Simulation summary

Within DFT-PBE, a neutral Al antisite on the Ni site in ordered Ga$_{0.5}$Al$_{0.5}$Ni [Fm$\bar{3}$m] (32 atoms per supercell, pure elements as reference) is found to have a formation enthalpy of 1.5 eV. Within DFT (LDA), Cs$_5$RbAu$_2$Ge$_8$ [Pm] (remark: doubtful) is found to have a directionally averaged hole effective mass (harmonic mean) of 0.446 m0. A (001)-oriented surface of β-GaAlO$_3$ [C2/m] (slab thickness = 16.8 Å) was studied in HSE06@PBE, where its calculated direct band gap equals 3.335 eV. In experiments on GaAlO3 (alloy, R-3c), the band gap is 6.45 eV (film, XPS energy-loss onset). Within DFT-PBE, a (11$\bar{2}$0)-oriented surface of NbMo$_2$CN$_2$ [P3m1] (slab thickness = 5.8 Å) is found to have a vacuum work function of 4.2 eV. Within PBE+D3(BJ), an ultrathin sheet of In$_2$GaTe$_4$ [P3m1] (2 layers thick) is found to have a mean distance to the closest neighbouring atom of 2.778 Å, a z$_{max}$ − z$_{min}$ of the atomic positions of 25.55 Å and an avg. interlayer spacing of 14.30 Å. Al4PAs3 [Cm] was studied in DFT-PBE (remark: doubtful), where its electron band mass equals 0.32 m0. An ultrathin sheet of BiSbSe$_3$ was studied in DFT-PBE, where its unit-cell parameter a equals 4.123 Å, its cell length b equals 7.145 Å, its mean distance to the closest neighbouring atom equals 2.881 Å, its z$_{max}$ − z$_{min}$ of the atomic positions equals 6.973 Å and its avg. distance from Se to its 3 NNs equals 2.907 Å. Within r2SCAN+D3(BJ), an ultrathin sheet of ordered GaTe$_{0.5}$S$_{0.5}$ [R3m] (4 layers thick) (remark: doubtful: the gap is so narrow that the bands may be crossed or inverted) is found to have a calculated band gap E$_g$ of 0.0 eV. A neutral Sb antisite on the As site in ordered AlSb$_{0.5}$As$_{0.5}$ [P$\bar{4}$m2] (32 atoms per supercell, pure elements as reference) was studied in PET-OMat-S+D3(BJ) (machine-learned potential), where its formation enthalpy equals 0.6 eV. Pb at the Ga position in ordered Ga$_{0.5}$Al$_{0.5}$Sb [P$\bar{4}$m2] (1 out of 8) was studied in DFT-PBE, where its substitutional energy equals 1.1 eV. A (010)-oriented surface of ditantalum pentoxide [Cmmm] (slab thickness = 6.6 Å) was studied in DFT-PBE, where its electron affinity χ equals 3.7 eV. Measurements on Ta2O5 (phase not stated) find an electron affinity of 3.3 eV. Within DFT (LDA), a (100)-oriented surface of Ga$_3$AsSb$_2$ [I$\bar{4}$m2] (slab thickness = 6.3 Å) (remark: doubtful) is found to have a vacuum work function of 4.8 eV. ordered Ta$_{0.2}$Nb$_{0.8}$N [P$\bar{6}$m2] was studied in PET-OMAD-S (machine-learned potential), where its formation energy from the elements equals -1.4 eV/atom. The (010) surface of K2PbSiTe4 [C2/m] (6.3 Å film) was studied in WC, where its electron affinity χ equals 3.1 eV. Sn at the Tl position in Li$_3$TlTe$_3$ [Pm$\bar{3}$m] (1 out of 8) was studied in DFT-PBE (remark: doubtful), where its substitutional energy equals -0.8 eV. Within DFT (LDA), a (100)-oriented surface of güggenite (MgCu$_2$O$_3$) (slab thickness = 6.0 Å) is found to have a DOS near E$_F$ (about ±0.2 eV) of 0.760 states/eV per atom.